Calculated properties

Within DFT (r2SCAN), Na₂CuTaSe₄ (P4̄2m) is found to have a calculated smallest direct band-gap energy Eg,dir of 2.32 eV.
Within hybrid DFT (HSE06), BaPr₂MnS₅ (I4/mcm) (remark: 4f levels left out) is found to have a calculated smallest direct band-gap energy Eg,dir of 2.11 eV.
Within hybrid DFT (HSE06), Ti5Se4S2Cl8 (P3) is found to have a calculated smallest direct band-gap energy Eg,dir of 0.78 eV.
Within r²SCAN+D4, MoO₂(OH)₂ (Fmm2) is found to have a calculated smallest direct band-gap energy Eg,dir of 3.37 eV.
MnFeScO4 (Imma) was studied in DFT (r2SCAN), where its calculated smallest direct band-gap energy Eg,dir equals 0.53 eV.
Cd2CoFeO6 (P21/c) was studied in r²SCAN+U, where its calculated smallest direct band-gap energy Eg,dir equals 0.19 eV.
antiperovskite Mg₃AsN was studied in HSEsol, where its calculated smallest direct band-gap energy Eg,dir equals 2.29 eV, its density ρ equals 3.68 g/cm3 and its energy relative to the most stable decomposition products equals -68 meV per atom.
ZrTe₃I₂O₁₈ (P3̄) was studied in hybrid DFT (HSE06), where its calculated smallest direct band-gap energy Eg,dir equals 2.69 eV.
Within DFT (r2SCAN), NaMn4O8 (C2/m) is found to have a calculated smallest direct band-gap energy Eg,dir of 0.56 eV.
Fe₃Se₅S (Pmn2₁) was studied in DFT (r2SCAN), where its calculated smallest direct band-gap energy Eg,dir equals 1.18 eV.
Within hybrid DFT (HSE06), calcium hexafluorosilicate (Fm3̄m) is found to have a calculated smallest direct band-gap energy Eg,dir of 9.72 eV.
Within hybrid DFT (HSE06), GePS (P2221) is found to have a calculated smallest direct band-gap energy Eg,dir of 2.60 eV.
KH₄F₅ (P422) was studied in hybrid DFT (HSE06), where its calculated smallest direct band-gap energy Eg,dir equals 9.95 eV.
Zr₃N₃SCl (R3̄m) was studied in hybrid DFT (HSE06), where its calculated smallest direct band-gap energy Eg,dir equals 2.73 eV.
Within hybrid DFT (HSE06), RbYS₂ (P6̄m2) is found to have a calculated smallest direct band-gap energy Eg,dir of 4.10 eV and a density ρ of 3.60 g/cm3.
As measured, BiBr0.5I0.5 (alloy, C2/m) has a band gap of 0.1 eV (77 K, laser ARPES on cleaved). Within hybrid DFT (HSE06), Bi₂IBr (C2/m) is found to have a calculated smallest direct band-gap energy Eg,dir of 1.07 eV.